{"formula": "antifluorite dimagnesium germanide", "observed": "shear modulus = 46.8 GPa (Voigt average from measured stiffnesses), C11 = 117.9 GPa (sound velocities), C12 = 23 GPa (sound velocities), C44 = 46.5 GPa (sound velocities)", "xc": "PBE+D3", "isotropic shear modulus μ (Hill approximation) [GPa]": 44.64, "polycrystalline Young's modulus (Hill) [GPa]": 104.4, "single-crystal elastic constant C11 [GPa]": 111.4, "single-crystal elastic constant C12 [GPa]": 23.20, "single-crystal elastic constant C44 [GPa]": 45.01, "Poisson's ratio ν_H in the Hill approximation": 0.169}
{"formula": "Ti3SiO4", "sg": "Imm2", "xc": "PBE", "V/N [Å³/atom]": 10.7}
{"formula": "Bi3SbS6", "case": "sheet", "xc": "HSE06@PBE", "remark": "doubtful", "CBM depth below vacuum [eV]": 5.09}
{"formula": "Ba2TiSnO6", "sg": "P4/mmm", "case": "biaxial ε_∥ = +2%, (001) plane", "xc": "PET-OMAD-S (machine-learned potential)", "V/N [Å³/atom]": 13.7}
{"formula": "GeTi3O8", "sg": "C2", "xc": "SevenNet-0 (machine-learned potential)", "V/N [Å³/atom]": 23.9}
{"formula": "Cd2STe", "sg": "P-4m2", "xc": "PBEsol", "calculated energy band gap [eV]": 0.43}
{"formula": "LaIrGe3", "sg": "I4mm", "case": "under 4 GPa", "xc": "MACE-MPA-0 (machine-learned potential)", "V/N [Å³/atom]": 19.7}
{"formula": "Al4N2AsSb", "sg": "P-42m", "xc": "rSCAN", "V/N [Å³/atom]": 16.5}
{"formula": "In2BP3", "sg": "P3m1", "xc": "MACE-MPA-0 (machine-learned potential)", "isotropic shear modulus μ (Hill approximation) [GPa]": 20.16, "polycrystalline Young's modulus (Hill) [GPa]": 55.28, "single-crystal elastic constant C11 [GPa]": 88.38, "single-crystal elastic constant C12 [GPa]": 60.43, "single-crystal elastic constant C13 [GPa]": 50.78, "single-crystal elastic constant C33 [GPa]": 156.8}
{"formula": "Ca2Mn3O8", "sg": "C2/m", "xc": "PBEsol", "formation energy [eV/atom]": -2.29}
{"formula": "LuPb2", "sg": "I4/mmm", "xc": "PBE", "remark": "doubtful", "avg. Fermi velocity v_F [10⁵ m/s]": 6.481}
{"formula": "Li3Cu", "sg": "Pm-3m", "xc": "PBE", "wavenumber of the lowest-lying optical phonon at the Brillouin zone centre (negative if imaginary) [cm-1]": 187.4}